{"compound": "Cd5MgS2Te4", "space_group": "P3m1", "system": "under 3 GPa pressure", "method": "GW (G₀W₀@r²SCAN)", "calculated min. direct gap [eV]": 1.242}
{"compound": "AlIn3P4", "space_group": "Pm-3m", "method": "HSE06", "N(E) within ~0.2 eV of EF [states/eV per atom]": 0.464}
{"compound": "MoNW", "space_group": "Pmmn", "method": "LDA", "calculated energy gap [eV]": 0.0}
{"compound": "AlGe", "space_group": "Cm", "method": "HISS", "N(E) within ~0.2 eV of EF [states/eV per atom]": 0.165, "average electron speed at the Fermi level [10⁵ m/s]": 12.51}
{"compound": "Al3Ga2Zr", "space_group": "P-4m2", "method": "PBEsol", "formation energy [eV/atom]": -0.3}
{"compound": "HgMg2SeTe3Zn", "space_group": "Amm2", "method": "MACE-MPA-0 (machine-learned potential)", "bulk modulus B [GPa]": 37}
{"compound": "NaLi3B2F10", "space_group": "C2/m", "system": "+1% biaxial strain in the (001) plane", "method": "r2SCAN", "V/N [Å³ per atom]": 11}
{"compound": "Zr6Al3CN2", "space_group": "C2/m", "method": "PET-OMAD-S (machine-learned potential)", "bulk modulus B [GPa]": 124}
{"compound": "wolframite-type MgO4W", "system": "ε_biax = +0.8% in the (001) plane", "method": "r2SCAN", "lowest Γ-point phonon frequency excluding acoustic modes (imaginary reported as negative) [cm-1]": 95.44, "⟨ε∞⟩": 4.074, "mean long-wavelength refractive index": 2.018, "experimental value": "unstrained MgO4W (P2/c): refractive index = 2.2027 (at 633 nm, greatest principal value, prism coupler)"}
{"compound": "Co2SiSn2", "space_group": "P-3m1", "method": "HISS", "V/N [Å³ per atom]": 16}
{"compound": "Ba4SrTe5", "space_group": "I4/mmm", "method": "r2SCAN", "formation energy [eV/atom]": -2.1}
{"compound": "BrCsF2", "space_group": "Pnnm", "method": "r2SCAN", "calculated min. direct gap [eV]": 4.016}
{"compound": "cubic CdS", "space_group": "F-43m", "system": "+6.75% [001]/[110] shear strain", "method": "HSE06", "calculated min. direct gap [eV]": 1.972, "experimental value": "unstrained CdS (sphalerite, F-43m): band gap = 2.42 eV (298 K)"}
{"compound": "CuGe2MnY", "space_group": "I-4m2", "system": "+1.5% uniaxial strain parallel to [110]", "method": "HISS", "N(E) within ~0.2 eV of EF [states/eV per atom]": 0.306, "spin polarization around the Fermi energy [%]": -49.73, "highest spin moment of any atom [μ_B]": 4.224, "strain energy [meV/atom]": 1.570, "uniaxial stress σ (positive in tension) [GPa]": 1.857}
{"compound": "RuNi2Cu", "space_group": "P-6m2", "system": "+1% biaxial strain in the (11-20) plane, other dimensions held", "method": "r2SCAN", "remark": "without LO-TO splitting", "highest Γ-point phonon frequency [cm-1]": 267}
{"compound": "SnGe2", "space_group": "Pnnm", "method": "PET-OMat-S (machine-learned potential)", "remark": "doubtful: it relaxed to a cell whose proportions differ from the given one's by over 8%", "lowest Γ-point phonon frequency excluding acoustic modes (imaginary reported as negative) [cm-1]": 19.88}
{"compound": "Pb3HgS2Te2", "space_group": "P3m1", "method": "PBEsol", "V/N [Å³ per atom]": 36}
{"compound": "Cd2Cu2SiGe", "space_group": "P-6m2", "method": "PBEsol+U", "N(E) within ~0.2 eV of EF [states/eV per atom]": 0.384}
{"compound": "Al3BN2P2", "space_group": "Cm", "method": "PBEsol", "CBM effective mass [m_e]": 0.48}
{"compound": "BaCaO2", "space_group": "P63/mmc", "method": "WC", "CBM effective mass [m_e]": 0.71}
{"compound": "beta-OPb", "system": "ε_biax = +1% in the (100) plane", "method": "HSE06", "calculated min. direct gap [eV]": 3.275, "experimental value": "unstrained OPb (P4/nmm): smallest direct gap = 2.84 eV (300 K, optical absorption)"}
{"compound": "GeSi", "space_group": "P3m1", "method": "B3LYP", "remark": "without LO-TO splitting", "highest Γ-point phonon frequency [cm-1]": 410, "experimental value": "Si0.5Ge0.5 (diamond-type random alloy, Fd-3m): highest zone-centre phonon = 490 cm⁻¹ (film, 300 K, Raman scattering)"}
{"compound": "B2 AlCo", "space_group": "Pm-3m", "system": "ε_biax = +2% in the (111) plane", "method": "r2SCAN", "lattice parameter a [Å]": 2.854, "ρ_calc [g/cm3]": 6.142, "average nearest-neighbor distance [Å]": 2.426, "minimum distance from Co to its nearest neighbors [Å]": 2.426, "largest Co–ligand distance in the first coordination shell [Å]": 2.486, "ε⊥ (normal to the (111) plane) [%]": -0.788, "experimental value": "unstrained AlCo (CsCl type, Pm-3m): a = 2.86 Å; unstrained AlCo (B2, Pm-3m): density = 6.14 g/cm³ (from lattice parameters)"}
{"compound": "CoAuIn3", "space_group": "P3m1", "method": "MACE-MPA-0 (machine-learned potential)", "arithmetic mean of the Voigt and Reuss shear moduli [GPa]": 34.05, "Young's modulus E in the Hill approximation [GPa]": 90.22, "elastic stiffness coefficient c11 [GPa]": 124.6, "elastic stiffness coefficient c12 [GPa]": 67.15, "elastic stiffness coefficient c13 [GPa]": 57.34, "elastic stiffness coefficient c33 [GPa]": 162.4}